| Crystal | Symmetry | experimental value | Theory | Result |
|---|---|---|---|---|
| ordered Hf₀.₂₅Ti₀.₇₅N | Pm3̄m, #221 | - | r²SCAN | Poisson's ratio (Hill average) 0.231; longitudinal speed of sound in a polycrystal 8.380 km/s; transverse speed of sound in a polycrystal 4.959 km/s; elastic Debye temperature 756.1 K |
| cubic perovskite PbTiO₃ | - | PbTiO3 (perovskite, P4mm): Poisson's ratio 0.2 (ceramic, approximate); PbTiO3 (P4mm): Debye temperature 337 K (polycrystal, calorimetric, specific heat) | GGA-PBEsol | Poisson's ratio (Hill average) 0.278; longitudinal speed of sound in a polycrystal 6.210 km/s; transverse speed of sound in a polycrystal 3.442 km/s; elastic Debye temperature 497.8 K |
| ordered Ba₀.₅Sr₀.₅TiO₃ | Fm3̄m, #225 | - | GGA-PBEsol | Poisson's ratio (Hill average) 0.235; longitudinal speed of sound in a polycrystal 7.734 km/s; transverse speed of sound in a polycrystal 4.551 km/s; elastic Debye temperature 651.4 K |
| auricupride (AuCu₃) | - | Debye temperature 284 K | GGA-PBE | Poisson's ratio (Hill average) 0.352; longitudinal speed of sound in a polycrystal 4.123 km/s; transverse speed of sound in a polycrystal 1.968 km/s; elastic Debye temperature 276.6 K |
| Sr | Fm-3m | Poisson's ratio 0.28 (fcc, polycrystal, derived from measured elastic moduli) | rev-vdW-DF2 | Poisson's ratio (Hill average) 0.255 |
| cubic SrTiO3 | Pm-3m | Poisson's ratio 0.237, longitudinal speed of sound 8.03 km/s (perovskite structure, polycrystal), transverse speed of sound 4.778 km/s (perovskite, 298 K, Hill average of single-crystal elastic constants, ultrasonic pulse), Debye temperature 689.6 K (perovskite, 298 K, from elastic constants, from room-temperature elastic constants) | WC | Poisson's ratio (Hill average) 0.239; longitudinal speed of sound in a polycrystal 8.152 km/s; transverse speed of sound in a polycrystal 4.773 km/s; elastic Debye temperature 691.4 K |
| Pd₃Ir | Pm3̄m, #221 | - | GGA-PBEsol | Poisson's ratio (Hill average) 0.327; longitudinal speed of sound in a polycrystal 5.075 km/s; transverse speed of sound in a polycrystal 2.575 km/s; elastic Debye temperature 353.7 K |
| K₂TeCl₆ | Fm3̄m, #225 | - | DFT-LDA | Poisson's ratio (Hill average) 0.314; longitudinal speed of sound in a polycrystal 3.527 km/s; transverse speed of sound in a polycrystal 1.838 km/s; elastic Debye temperature 207.4 K |
| AlSb | F-43m | Poisson's ratio 0.33 (zincblende), Knoop hardness 3.87 GPa (sphalerite, 25 g load), longitudinal speed of sound 4.91 km/s, transverse speed of sound 2.84 km/s, Debye temperature 292 K (referred to 0 K) | PW91 | Poisson's ratio (Hill average) 0.255; Vickers hardness (empirical estimate) 4.424 GPa; longitudinal speed of sound in a polycrystal 4.649 km/s; transverse speed of sound in a polycrystal 2.667 km/s; elastic Debye temperature 283.9 K |
| CSiO₄ | F4̄3m, #216 | - | PBE+rVV10L | Poisson's ratio (Hill average) 0.330; longitudinal speed of sound in a polycrystal 11.28 km/s; transverse speed of sound in a polycrystal 5.684 km/s; elastic Debye temperature 796.9 K |
| antifluorite Mg₂Ge | Fm3̄m, #225 | Debye temperature 492 K (single crystal, from elastic constants) | GGA-PBE | Poisson's ratio (Hill average) 0.171; longitudinal speed of sound in a polycrystal 5.919 km/s; transverse speed of sound in a polycrystal 3.728 km/s; elastic Debye temperature 435.3 K |
| CaTaO₃ | Pm3̄m, #221 | - | GGA-PBE | Poisson's ratio (Hill average) 0.348; longitudinal speed of sound in a polycrystal 6.258 km/s; transverse speed of sound in a polycrystal 3.018 km/s; elastic Debye temperature 431.4 K |